## SiO2 (space group C2221)
LDA results
atomic volume: 14.6 A^3/atom
experimental value: volume 15.08 Å³/atom (diffraction)

## Sr2SnO4 (space group Cmce), -2% (100) biaxial strain
mBEEF results
strain energy: 9.774 meV atom⁻¹
avg. in-plane stress (+ = tension): -5.242 GPa

## InGaAl2N4 (space group R3m), -2.4% (0001) biaxial strain
LDA results
atomic volume: 11.2 A^3/atom

## BeAu2Br4 (space group I-42m)
r²SCAN results
calculated electronic band gap: 1.39 eV

## YScGe2 (space group Amm2)
GGA-PBEsol results
density of states N(E) averaged over approximately E_F ± 0.2 eV: 0.510 states/eV per atom
avg. Fermi velocity v_F: 4.458 10⁵ m/s
G_VRH: 59.02 GPa
aggregate Young's modulus Y (VRH): 145.8 GPa
direction-averaged Drude plasma frequency: 3.745 eV
(ρλ)_avg over directions: 16.88 10⁻¹⁶ Ω m²

## Nb4GaSiN2 (space group P-6m2)
PET-OMat-S (machine-learned potential) results
lowest optical-branch frequency at the BZ center (negative for an imaginary mode): 84.84 cm^-1

## SO2 (space group Aea2)
r2SCAN+rVV10 results
heat of formation: -1.15 eV/atom

## In4SbAs5 (space group Imm2), on the lattice of In4GaAs5
HSE06 results
calculated E_g (direct): 0.659 eV

## Ga4AlSb5 (space group R3m)
r2SCAN+rVV10 results
orientationally averaged effective hole mass (harmonic average): 0.079 m₀

## SrMgAg5 (space group I-4m2)
r²SCAN results
heat of formation: -0.20 eV/atom

## Y2ScNa3O6 (space group C2/m)
MACE-MPA-0 (machine-learned potential) results
G_VRH: 55.16 GPa
aggregate Young's modulus Y (VRH): 137.1 GPa
Voigt-Reuss-Hill Poisson ratio ν_VRH: 0.242
v_L (polycrystal): 6.408 km/s
isotropic aggregate V_S: 3.737 km/s
elastic Debye temperature θ_D: 517.2 K

## Pt3Mg (space group Cmmm)
HSE06 results
K_0: 207 GPa

## PbHg2S3 (space group Cc), on the lattice of CdHg2S3
GGA-PBEsol results
remark: doubtful: a control may not isolate what it is meant to, or may not be quite as described; without LO-TO splitting
highest optical phonon frequency at Γ: 351 cm^-1

## Rb3AlH6 (space group Fm-3m)
GGA-PBEsol results
atomic volume: 16.7 A^3/atom

## In8P7As (space group F-43m)
LDA results
remark: doubtful: it includes the strain energy of another functional's geometry
heat of formation: -0.21 eV/atom

## 8H-SiC
DD-RSH-CAM results
calculated electronic band gap: 2.89 eV
experimental value: band gap 2.86 eV (8H, indirect, exciton gap)

## In2SSe2 (space group R-3m)
r2SCAN+D3(BJ) results
atomic volume: 24.5 A^3/atom

## CaScCu2Pb2 (space group P-3m1), +1.5% (0001) biaxial strain
r2SCAN+SOC results
atomic volume: 22.2 A^3/atom

## Zr3NbN4 (space group Pm-3m)
r²SCAN results
remark: without LO-TO splitting
highest optical phonon frequency at Γ: 506 cm^-1

## TiMoS4 (space group Pm)
LDA results
density of states N(E) averaged over approximately E_F ± 0.4 eV: 0.609 states/eV per atom

## KAlSiO4 (space group I-4), +3.6% (110) biaxial strain, out-of-plane dimension fixed
GGA-PBEsol results
lowest optical-branch frequency at the BZ center (negative for an imaginary mode): 61.28 cm^-1
average high-frequency dielectric constant: 2.328
n_avg (long-wavelength limit, mean over directions): 1.526
experimental value: unstrained KAlSiO4 (kaliophilite): refractive index 1.532 (at 589 nm)

## CaInO2Cl (space group C2/m)
GGA-PBEsol results
remark: without LO-TO splitting
highest optical phonon frequency at Γ: 575 cm^-1

## Ba2SrO3 (space group Cmcm)
LDA results
remark: doubtful
effective mass of electrons: 0.59 m₀

## rhombohedral KNbO3
SCAN results
remark: doubtful
orientationally averaged effective hole mass (harmonic average): 1.668 m₀

## Al5AsSb4 (space group R3m)
HSE06 results
atomic volume: 28.0 A^3/atom

## CaRhPtO6 (space group P312)
PET-OMat-S (machine-learned potential) results
G_VRH: 39.53 GPa
aggregate Young's modulus Y (VRH): 103.7 GPa
elastic stiffness coefficient c11: 191.1 GPa
elastic stiffness coefficient c12: 104.4 GPa
elastic stiffness coefficient c13: 62.19 GPa
elastic stiffness coefficient c33: 85.32 GPa

## PbTl2Se2O8 (space group R-3m)
GGA-PBEsol results
elastic stiffness coefficient c13: 23.60 GPa
elastic stiffness coefficient c33: 50.79 GPa
elastic stiffness coefficient c44: 11.09 GPa
Voigt-Reuss-Hill Poisson ratio ν_VRH: 0.382
v_L (polycrystal): 2.604 km/s
isotropic aggregate V_S: 1.136 km/s

## CdHg2Zn3Te6 (space group Pmm2)
PET-OMat-S+D3(BJ) (machine-learned potential) results
heat of formation: -0.27 eV/atom

## WVGeSi3 (space group Amm2)
GGA-PBEsol results
lowest optical-branch frequency at the BZ center (negative for an imaginary mode): 145.7 cm^-1
electron-phonon interaction constant lambda: 0.183
electron mean free path at 300 K: 11.85 nm

## HfW3B4 (space group Pmm2)
r²SCAN results
density of states N(E) averaged over approximately E_F ± 0.2 eV: 0.311 states/eV per atom

## Au2Ag8InSb (space group C2/m)
TM results
remark: doubtful
density of states N(E) averaged over approximately E_F ± 0.4 eV: 0.247 states/eV per atom

## TmLa2O4I (space group P4/mmm)
r²SCAN results
heat of formation: -3.38 eV/atom